r²SCAN run on BaLaFe2O6 (P4/mmm) finished: density of states within about 0.2 eV of the Fermi level = 0.235 states/eV per atom, spin polarisation near the Fermi level = -12.78 %, largest spin moment on one atom = 3.674 μB
GGA-PBEsol run on CuAg3V4O12 (Immm), +3% biaxial strain in the (001) plane (remark: doubtful: the average over energy may be far from the value at the Fermi level itself, and can even change the other way) finished: density of states within about 0.4 eV of the Fermi level = 0.423 states/eV per atom
HSE06 run on cubic RhSn (Pm-3m, cubic) finished: density of states within about 0.2 eV of the Fermi level = 0.497 states/eV per atom, mean Fermi velocity = 7.089 10⁵ m/s
LDA run on hexagonal UAs (P6₃/mmc, hexagonal), initial structure: NiAs type finished: energy relative to the Pm-3m structure = 47.19 meV/atom, Poisson's ratio (Hill average) = 0.292, longitudinal speed of sound in a polycrystal = 3.650 km/s, transverse speed of sound in a polycrystal = 1.980 km/s, elastic Debye temperature = 232.2 K
LDA run on tetragonal Sr₂ZrO₂Se₂ (I4/mmm, tetragonal) finished: shear modulus (Hill average) = 54.20 GPa, Young's modulus (Hill average) = 134.7 GPa, elastic constant C11 = 216.4 GPa, elastic constant C12 = 84.18 GPa, elastic constant C13 = 28.47 GPa
r²SCAN run on BaInVF6 (P312) finished: volume = 19.1 Å³/atom
GGA-PBEsol run on cubic Ti₇Te (Fm-3m, cubic), with the lattice vectors of Zr₇Te finished: net moment = 0.05 μB/atom
PET-OMat-S (machine-learned potential) run on Ba2ScSnO6 (P4/mmm), P4/mmm order with 33% unlike pairs finished: volume = 14.9 Å³/atom
GGA-PBEsol run on tetragonal Ti₂FePd₉ (P4/mmm, tetragonal) (remark: without LO-TO splitting) finished: top optical phonon = 245 cm-1
GGA-PBEsol run on UPdSn (P6/mmm) (remark: without LO-TO splitting) finished: top optical phonon = 215 cm-1
GGA-PBEsol run on orthorhombic MgHf₂O₅ (Cmcm, orthorhombic), with the lattice vectors of MgNb₂O₅ finished: median energy of the optical transitions = 9.301 eV
GGA-PBEsol run on SnSi5 (R32) (remark: without LO-TO splitting) finished: top optical phonon = 484 cm-1
vdW-DF-cx run on rhombohedral ordered Mg₀.₂₅Hg₀.₇₅S (R3m, rhombohedral), with the lattice vectors of MgCd₃S₄ finished: calculated band gap = 0.21 eV
GGA-PBEsol run on AgInSnTe4 (I-4) finished: volume = 32.9 Å³/atom
PET-OMat-S (machine-learned potential) run on NaInS2 (I-42d) finished: energy of formation = -0.88 eV/atom
rVV10 run on Ge8H26Al2N4 (P-1) finished: volume = 12.3 Å³/atom
OFR2 run on orthorhombic TaCu (Cmcm, orthorhombic) finished: volume = 14.6 Å³/atom
HSE06 run on monoclinic Mg₄CdZnS₆ (P2/m, monoclinic), at a pressure of 4 GPa finished: longest distance from Mg to its first shell of neighbours = 2.596 Å, change in volume = -4.340 %
MACE-MPA-0 (machine-learned potential) run on cubic AlPd₃ (Pm-3m, cubic) finished: volume = 15.0 Å³/atom
LDA run on tetragonal K₂ZnH₄ (I4/mmm, tetragonal) (remark: doubtful) finished: hole mass (harmonic mean over directions) = 0.392 m_e
r²SCAN-L run on tetragonal Ti₃Mo₂Cu (P4/mmm, tetragonal) finished: volume = 15.5 Å³/atom
GGA-PBEsol run on SmCsSe2 (R-3m) (remark: without LO-TO splitting) finished: top optical phonon = 155 cm-1
GGA-PBEsol run on tetragonal Hf₃VCo₄ (P4/mmm, tetragonal), +2% isotropic strain within the (001) plane finished: strain normal to the (001) plane = -2.261 %
r²SCAN run on rhombohedral RuCo₂CuAl₄ (R-3m, rhombohedral) finished: lattice constant a = 4.103 Å, lattice constant c = 20.09 Å, density = 6.638 g/cm³, mean distance to the nearest neighbour = 2.503 Å
r²SCAN+rVV10 run on triclinic C₆H₄ClN₃ (P-1, triclinic), at a pressure of 1 GPa (remark: doubtful) finished: hole mass (harmonic mean over directions) = 3.540 m_e
GFN1-xTB (tight binding) run on Al4PAs3 (Amm2) finished: bulk modulus = 68 GPa
PET-OMat-S (machine-learned potential) run on orthorhombic Hf₂Ir₅Mn (Amm2, orthorhombic) finished: volume = 15.6 Å³/atom
PET-OMat-S (machine-learned potential) run on hexagonal Fe₂GaC (P-6m2, hexagonal), -2% isotropic strain within the (10-10) plane (remark: doubtful) finished: energy relative to the unstrained cell = 7.642 meV/atom, mean in-plane stress, positive in tension = -5.891 GPa
sX-LDA run on orthorhombic Al₄N₂AsSb (Pmm2, orthorhombic), +2% isotropic strain within the (100) plane finished: density of states within about 0.2 eV of the Fermi level = 0.170 states/eV per atom
r²SCAN run on B20 CoGe (P2₁3, cubic), -3.6% isotropic strain within the (001) plane finished: density = 9.404 g/cm³, mean distance to the nearest neighbour = 2.316 Å, shortest distance from Ge to its first shell of neighbours = 2.316 Å, longest distance from Ge to its first shell of neighbours = 2.857 Å, strain normal to the (001) plane = 4.169 %; vs lab value: unstrained CoGe (Ni3Sn4 type, C2/m): density = 8.24 g/cm³ (pycnometric)
r²SCAN+D3(BJ)-ATM run on monoclinic C₆N₁₂O₁₆ (P2₁/c, monoclinic), at a pressure of 1 GPa finished: volume = 11.1 Å³/atom; vs lab value: C6N12O16 (P21/c) at ambient pressure: volume = 12.14 Å³/atom (298 K, diffraction)
PET-OMat-S (machine-learned potential) run on monoclinic Au₂CdTe₂ (P2₁/m, monoclinic) finished: energy of formation = -0.06 eV/atom